DFT results

Within PBEsol, RaPbSO6 [P312] is found to have an E_f of -1.42 eV atom⁻¹.
V6Mo3Al2Zn [Immm] was studied in MACE-MPA-0 (machine-learned potential) (remark: without LO-TO splitting), where its highest Γ-point phonon frequency equals 330 cm^-1.
Within PBEsol, RbNaCdS2 [I-4m2] is found to have a cell volume per atom of 25.9 Å³/atom.
ordered TiGe0.5Si1.5 [C2] was studied in HSE03+SOC, where its density of states N(E) averaged over approximately EF ± 0.2 eV equals 0.309 states/eV per atom.
Ti3ZnN [P6_3/mmc] was studied in r²SCAN+D3(BJ)-ATM, where its cell volume per atom equals 13.5 Å³/atom.
KIrTe2 [P-3m1] was studied in PBEsol0 (remark: without LO-TO splitting), where its highest Γ-point phonon frequency equals 198 cm^-1.
Within r²SCAN+D4, Ba2Se3 [Cmc2_1] is found to have a cell volume per atom of 33.0 Å³/atom.
Ba2ZrTaO6 [Fm-3m] was studied in PET-OMAD-S (machine-learned potential) (remark: without LO-TO splitting), where its highest Γ-point phonon frequency equals 758 cm^-1.
Within r²SCAN+SOC, Al6GaN3As4 [R3m] is found to have a cell volume per atom of 17.0 Å³/atom.
Fr3CsBr4Cl4 [Amm2] was studied in HSE06, where its calculated bandgap equals 3.76 eV.
InAl3N3As [R3m] ((0001) biaxial strain, ε = +0.75%) was studied in HSE06, where its calculated bandgap equals 0.00 eV.
NiGeSb [R-3m] (on the lattice of NiSnSb) was studied in LDA, where its density of states N(E) averaged over approximately EF ± 0.2 eV equals 0.611 states/eV per atom.
Gd3Rb2TlS6 [C2/m] was studied in PET-OMat-S (machine-learned potential), where its cell volume per atom equals 27.9 Å³/atom.
ZnRhCuSi [F-43m] was studied in r²SCAN+SOC, where its calculated bandgap equals 0.00 eV.
Within PET-MAD-S 1.6+D3(BJ) (machine-learned potential), MgHg6Te7 [R3m] (uniaxial strain ∥ [0001]: +1.6%, transverse dimensions constant) (remark: without LO-TO splitting) is found to have a highest Γ-point phonon frequency of 262 cm^-1.
Within r2SCAN, Mg6CdO7 [R-3m] is found to have a cell volume per atom of 9.8 Å³/atom.
SnHg4Se5 [I-4] (on the lattice of SnCd4Se5) was studied in PBEsol, where its lowest ω_opt(Γ) (< 0 if imaginary) equals 15.19 cm^-1.
Ti2PdSb3 [P-4m2] was studied in SCAN, where its cell volume per atom equals 19.9 Å³/atom.
Within r²SCAN+rVV10, NaTlO2 [R3m] (remark: doubtful: it includes the strain energy of another functional's geometry) is found to have an E_f of -1.24 eV atom⁻¹.
Within PBEsol, Ca2AuP [R3m] is found to have a bulk modulus K of 42 GPa.
Nb3W5 [I-4m2] was studied in PET-OMAD-S (machine-learned potential), where its cell volume per atom equals 16.3 Å³/atom.
Zr2PdCu3In2 [P-4m2] was studied in PBEsol, where its E_f equals -0.40 eV atom⁻¹.
Within optB86b-vdW, SrLuCo4Ge4 [Cmmm] (remark: doubtful: it includes the strain energy of another functional's geometry) is found to have a LuCo2Ge2–SrCo2Ge2 mixing energy (I4/mmm endmembers as reference) of 27.50 meV/atom.
Within PBEsol, Gd3CuO6 [P-1] is found to have a shear sound speed (polycrystalline) of 2.662 km/s and a Debye temperature from elastic constants of 376.4 K.
Ba2Ir2CoRhB4 [C222] was studied in HSEsol, where its cell volume per atom equals 16.6 Å³/atom.
Within r2SCAN, Mn2CoGe [F-43m] (under uniaxial strain of -1.5% in the [001] direction) is found to have a lowest ω_opt(Γ) (< 0 if imaginary) of 154.1 cm^-1.
BaLaAuTe3 [Cmcm] was studied in PBEsol, where its cell volume per atom equals 32.4 Å³/atom.
o-hafnium dioxide [Pca2_1] (under uniaxial strain of -1.5% in the [001] direction) was studied in r2SCAN, where its cell volume per atom equals 10.9 Å³/atom. In experiments on unstrained HfO2 (P21/c), the volume is 11.53 Å³/atom (diffraction).
ordered Mg0.5Zn0.5O [P4/mmm] (under uniaxial strain of +3% in the [110] direction) was studied in PBEsol, where its lowest ω_opt(Γ) (< 0 if imaginary) equals 145.1 cm^-1, its average lattice thermal conductivity at room temperature equals 12.64 W/m-K, its lattice thermal conductivity κ⊥ (normal to c) at room temperature equals 12.86 W/m-K and its orientation-averaged phonon thermal conductivity at room temperature for isotopically pure material equals 12.89 W/m-K.
YZr5Al4 [P4/mmm] was studied in PBEsol, where its E_f equals -0.33 eV atom⁻¹.
Within HSE06, CsKAu2F8 [Imm2] is found to have a calculated direct band gap of 4.990 eV and a hole eff. mass (directional harmonic avg.) of 3.157 m_0.
Y2PdGe [Amm2] was studied in r2SCAN, where its unit-cell parameter a equals 4.290 Å, its b-axis length equals 3.924 Å, its length of lattice vector c equals 10.86 Å, its mass per unit volume equals 6.481 g/cm3 and its mean nearest-neighbour (NN) spacing equals 2.874 Å.